Computed values

| formula | space group | case | method | remark | result | lab value |
|---|---|---|---|---|---|---|
| In2NSb | P-4m2, no. 115 | - | GGA-PBEsol | without LO-TO splitting | top optical phonon 397 cm⁻¹ | - |
| TiVO4 | Cmmm, no. 65 | on the lattice of ZrTiO4 | GGA-PBEsol | - | net moment 0.17 μB per atom | - |
| ordered Ge0.625Si0.375 | P3m1, no. 156 | +1.2% biaxial strain in the (0001) plane | r²SCAN | - | lattice constant a 3.983 Å; lattice constant c 25.76 Å; density 4.198 g/cm³; mean distance to the nearest neighbour 2.413 Å; shortest distance from Si to its first shell of neighbours 2.356 Å; longest distance from Si to its first shell of neighbours 2.427 Å | - |
| MoIrO5 | Amm2, no. 38 | +2.4% biaxial strain in the (001) plane | GGA-PBE | - | density of states within about 0.2 eV of the Fermi level 0.310 states/eV per atom | - |
| YSeH | P-6m2, no. 187 | - | GGA-PBE | - | mean electron mass 0.26 electron masses | - |
| Mg3SiTe | Pmmm, no. 47 | - | LDA | - | volume 25.8 Å³ per atom | - |
| SnGe2 | P-6m2, no. 187 | +2% biaxial strain in the (0001) plane, other dimensions held | PET-MAD-S 1.6+D3(BJ) (machine-learned potential) | - | energy relative to the unstrained cell 8.225 meV/atom; mean in-plane stress, positive in tension 2.372 GPa | - |
| Ni3Ag4 | I4/mmm | - | LDA (VWN) | doubtful: the run may have ended in a false, metastable or unconverged electronic or spin state | net moment 0.00 μB per atom | - |
| tetragonal yttrium orthoniobate | - | at 5 GPa | PET-OMAD-S (machine-learned potential) | - | enthalpy relative to the P-4m2 structure -180.9 meV/atom | - |
| NbTaCN | P3m1, no. 156 | -2.4% biaxial strain in the (0001) plane | PET-MAD-S 1.6 (machine-learned potential) | - | energy relative to the unstrained cell 25.11 meV/atom; mean in-plane stress, positive in tension -16.65 GPa | - |
| WGeSn | C2/m, no. 12 | - | r²SCAN | - | volume 17.3 Å³ per atom | - |
| LaAlO3 | I4/mcm | +3% uniaxial strain along [001] | GGA-PBEsol | - | calculated smallest direct gap 3.289 eV | unstrained LaAlO3 (R-3c): band gap = 5.6 eV (single crystal, optical measurement) |
| CoMnK2F6 | P4/mmm, no. 123 | - | GGA-PBEsol | not the ground state | density of states within about 0.2 eV of the Fermi level 0.542 states/eV per atom; spin polarisation near the Fermi level -72.41 %; shear modulus (Hill average) 28.67 GPa; Young's modulus (Hill average) 76.14 GPa; elastic constant C11 120.6 GPa; elastic constant C12 60.02 GPa | - |
| LuOBiS2 | P4/nmm, no. 129 | - | PBE+D3(BJ) | doubtful | mean electronic relative permittivity 14.30; long-wavelength refractive index (mean over directions) 3.781 | - |
| CSi3 | P3m1, no. 156 | +5.4% shear strain between [0001] and [1-100] | GFN1-xTB (tight binding) | - | calculated band gap 0.00 eV | - |
| GaMnPt2 | Fm-3m, no. 225 | on the lattice of Co2MnGa | PET-OMat-S (machine-learned potential) | - | lowest optical phonon at the zone centre (negative if imaginary) 163.4 cm⁻¹ | - |
| ReTiSe4 | P-6m2, no. 187 | - | GGA-PBE | - | density of states within about 0.2 eV of the Fermi level 0.637 states/eV per atom; spin polarisation near the Fermi level 32.93 %; largest spin moment on one atom 0.373 μB | - |
| SnTiSr2O6 | P4/mmm, no. 123 | - | LDA | doubtful | hole mass (harmonic mean over directions) 1.053 m_e | - |
| MnPr2SrO5 | I4/mcm, no. 140 | - | PBE+U | - | lattice constant a 6.824 Å; lattice constant c 11.78 Å | - |
| YScIn2O6 | P-3m1 | - | GGA-PBE | - | density 5.518 g/cm³; mean distance to the nearest neighbour 2.145 Å; lattice constant a 3.584 Å; lattice constant c 12.43 Å; mean distance from the In site to its 5 nearest neighbours 2.103 Å | - |
| Zn2Pb3SeTe4 | C2/m, no. 12 | - | GGA-PBE | - | hole mass (harmonic mean over directions) 0.367 m_e | - |
| CrTiN2 | P3m1, no. 156 | +1.5% uniaxial strain along [0001] | r²SCAN+rVV10 | - | calculated band gap 0.00 eV | - |
| rock-salt YS | Fm-3m | - | r²SCAN | without LO-TO splitting | top optical phonon 291 cm⁻¹ | - |
| WSeTe | P63mc, no. 186 | +0.75% biaxial strain in the (0001) plane | HSE06@PBE | - | calculated smallest direct gap 1.839 eV | - |